CsMgVO4 (space group #216); r2SCAN; formation enthalpy: -2.68 eV/atom
Cs3Mn2As2F13 (space group #12); r2SCAN+U; theoretical density: 4.49 g/cc; signed distance to the hull of all other phases (positive above): 28 meV/atom
silicon pyrophosphate (SiP2O7) (space group #176); r2SCAN; total magnetic moment per atom: 0.00 μ_B/atom
GdLu3S6 (space group #11); PBE; average volume per atom: 22.4 Å3/atom [observed: volume 22.55 Å³/atom (diffraction)]